Calculated properties

1. Sc3AsSe2(010) surface (C2/m, no. 12), 11.5 Å thick film: r2SCAN meta-GGA D(E) averaged from about 0.2 eV below to about 0.2 eV above EF 0.619 states/eV per atom
2. Mg5LaAg4 (P4/mmm), (110) surface, 9.3 Å film: HISS theoretical bandgap energy 0.00 eV
3. NaSr3Be3B3O9F4 (R3m, no. 160), neutral vacant B site (VB), supercell size: 46 atoms, reference: pure elements: HSE06 hybrid DFT (remark: doubtful: this method may have relaxed the cell to another structure than the given one) formation enthalpy 9.88 eV
4. SrMnNiGe2 (I-4m2): r2SCAN meta-GGA (remark: without LO-TO splitting) highest Γ-point phonon frequency 270 cm^-1
5. Ta2MoMnRu2 (I4mm, no. 107): r2SCAN meta-GGA formation energy -0.10 eV per atom
6. In2AlBSb4 (Amm2, no. 38): MACE-MPA-0 (machine-learned potential) mean atomic volume 29.8 Å³/atom
7. ordered Mg0.125Zn0.875S0.625Se0.375 (P3m1, no. 156), P dopant on a S site (PS) (site 5 of 5), substituted fraction x = 1/15: r²SCAN+rVV10 (remark: doubtful) net magnetic moment of the simulation cell (spin only) 0.238 μB, largest local spin magnetic moment μ_spin 0.060 μB
8. HfTiMoNi(110) surface (F-43m, no. 216), 8.8 Å thick film: HISS work function Φ 4.34 eV
9. Ta2Ru5Co (P4/mmm, no. 123): HSE06 hybrid DFT single-crystal elastic constant C33 388.4 GPa, single-crystal elastic constant C44 199.7 GPa, Poisson's ratio (Voigt–Reuss–Hill average) 0.321
10. CaPdAgZn (R3m), Pt substituting for Pd, 1 in 8: DFT (PBEsol) D(E) averaged from about 0.4 eV below to about 0.4 eV above EF 0.395 states/eV per atom
11. IrPd7 (Fm-3m, no. 225): r2SCAN meta-GGA D(E) averaged from about 0.4 eV below to about 0.4 eV above EF 1.578 states/eV per atom
12. CNAS (Ca3Al3Si2NbO14), Hg dopant on an Al site (HgAl), substituted fraction x = 1/6: HSE06 hybrid DFT theoretical largest energy gap near the Fermi level 3.295 eV, theoretical gap between the highest occupied and lowest unoccupied levels 1.448 eV, net magnetic moment of the simulation cell (spin only) 1 μB, largest local spin magnetic moment μ_spin 0.262 μB
13. Li2AgAsS4 (I-42m), (100) surface, 13.9 Å film: HSE06 hybrid DFT electron affinity χ 4.44 eV
14. Ba8Au2P (C2/m), (010) surface, 9.9 Å film: r2SCAN meta-GGA mean NN distance 3.202 Å, slab thickness between the outermost nuclei 9.267 Å, shortest interatomic distance d_min 3.069 Å
15. MgPb3S3Se(010) surface (Cm, no. 8), 8.2 Å thick film: r2SCAN meta-GGA electron affinity χ 3.14 eV
16. lukechangite-(Ce) (Na3Ce2C4O12F): DFT (PBEsol) mean atomic volume 11.4 Å³/atom; vs observed: volume = 11.51 Å³/atom (diffraction)
17. Ag4SiSe4 (Cm): DFT (PBEsol) mean atomic volume 21.6 Å³/atom
18. MgPt3O8 (R-3m), sheet, 2 layers: DFT (PBEsol) work function Φ 7.48 eV
19. Zr3Te, (110) thin film, thickness t ≈ 10 Å: HSE06 hybrid DFT D(E) averaged from about 0.2 eV below to about 0.2 eV above EF 0.730 states/eV per atom
20. AgZn2GaS4, (100) thin film, film thickness ca. 11 Å, Miller indices {110} in the underlying tetragonal lattice, Te substitution at the outermost S positions: DFT (PBEsol) mean NN distance 2.318 Å, thickness between the outermost atoms 11.92 Å, minimum distance d_min from a substitution site to any atom in the rest of the slab 2.463 Å
21. Ge5C3 (I-42m, no. 121): r2SCAN meta-GGA formation energy 0.49 eV per atom
22. La2Ru3Ni (R-3m, no. 166): OFR2 D(E) averaged from about 0.4 eV below to about 0.4 eV above EF 0.931 states/eV per atom
23. Sn2GeSi3N8 (R3m), neutral N vacancy (next to 1 Ge and 3 Si), 28-atom cell: r2SCAN meta-GGA theoretical largest energy gap near the Fermi level 0.383 eV, theoretical gap between the highest occupied and lowest unoccupied levels 0.000 eV
24. GaAl5N3As3 (P1, no. 1), neutral vacant Al site (VAl) (next to 5 As), supercell size: 24 atoms, reference: pure elements: DFT (PBEsol) formation enthalpy 0.20 eV
25. Cu2ZnSiTe2Se2 (P1, no. 1): HSE06 hybrid DFT mean atomic volume 24.0 Å³/atom
26. Mn2Fe2Co (R-3m, no. 166): MEAM (force field) frequency of the lowest Γ-point optical mode (negative values denote imaginary frequencies) 62.06 cm^-1
27. AlB2-type TiB2: SevenNet-0 (machine-learned potential) mean atomic volume 8.6 Å³/atom; vs observed: volume = 8.59 Å³/atom (diffraction)
28. ordered MgSn0.5Ge0.5N2 (Pmn2_1, no. 31), Cu dopant on a Mg site (CuMg), substituted fraction x = 1/8: HSE06 hybrid DFT theoretical gap between the highest occupied and lowest unoccupied levels 2.194 eV, net magnetic moment of the simulation cell (spin only) 1 μB, largest local spin magnetic moment μ_spin 0.645 μB
29. Fe2Pt5Ge (Pbam, no. 55), Si dopant on a Ge site (SiGe), substituted fraction x = 1/4: DFT (PBEsol) unit-cell parameter a 5.419 Å, length of lattice vector b 10.61 Å, lattice parameter c 3.943 Å, avg. dopant–NN distance (12 neighbors) 2.697 Å, lattice volume change on a per-atom basis -0.441 %
30. SnGe7Si4 (Pm, no. 6), neutral interstitial H (H_{i}), 24-atom supercell: HSE06 hybrid DFT theoretical largest energy gap near the Fermi level 0.640 eV, theoretical gap between the highest occupied and lowest unoccupied levels 0.000 eV
31. Ba3ZrCr2O9 (P-3m1, no. 164), neutral vacant Cr site (VCr), 30-atom supercell: DFT (PBEsol) D(E) averaged from about 0.4 eV below to about 0.4 eV above EF 0.296 states/eV per atom, spin polarization around the Fermi energy 58.21 %, net magnetic moment of the simulation cell (spin only) 2 μB, largest local spin magnetic moment μ_spin 0.976 μB
32. ZrCoGe (Pnma), (001) surface, 3.6 Å film: HSE06 hybrid DFT theoretical bandgap energy 0.00 eV